Computed values

Calculations on LuYAl2O6 (Imm2) with MACE-MPA-0 (machine-learned potential) yield a formation energy of -3.45 eV/atom. With PW91, we obtain for ordered TiPtGe0.5Si0.5 (R3m) (+1% (11-20) biaxial strain) a hole mass (harmonic mean over directions) of 0.692 m_e. With PBEsol, we obtain for a 2D slab of molybdenum(IV) selenide (remark: without LO-TO splitting) a highest zone-center phonon frequency of 355 cm-1. With PBEsol, we obtain for TiWCN (Cm) (on the lattice of TiNbCN) a density of states within about 0.4 eV of the Fermi level of 0.416 states/eV per atom. Calculations on niobium stannide (Pm-3m) ([001], [110] shear strain component = +3.6%) with PBEsol yield a density of states within about 0.2 eV of the Fermi level of 0.988 states/eV per atom, an energy relative to the unstrained cell of 6.414 meV/atom and a shear stress of 3.125 GPa. Calculations on β-NaFeO2-type zinc germanium dinitride (+3% (001) biaxial strain, out-of-plane dimension fixed) with PBE yield a hole mass (harmonic mean over directions) of 0.368 m_e. Calculations on AlCl3 (C2/m) (+0.5% uniaxial strain along [010]) with PBEsol+D3 yield a volume of 20.9 Å³/atom. Experiment gives unstrained AlCl3 (C2/m) a volume of 22.09 Å³/atom (diffraction). With r2SCAN, we obtain for nitratine (NaNO3) (R-3c) (+0.5% uniaxial strain along [11-20]) a volume of 12.1 Å³/atom. As measured, unstrained NaNO3 (R-3c) has a volume of 12.50 Å³/atom (diffraction). With r2SCAN, we obtain for wurtzite carborundum (initial structure: wurtzite) an energy relative to the P3m1 structure of 3.86 meV/atom. Calculations on ZnMn3O7 (R-3) with PBE+U yield a formation energy of -1.82 eV/atom. Calculations on fluorite ruthenium oxide with PBEsol yield a formation energy of -0.94 eV/atom. As measured, RuO2 (P42/mnm) has a formation enthalpy of -72 kcal/mol (298 K). With PBE, we obtain for ordered W0.25Mo0.75S0.75Te1.25 (Pm) (remark: doubtful: it includes the strain energy of another functional's geometry) a formation energy of -0.44 eV/atom.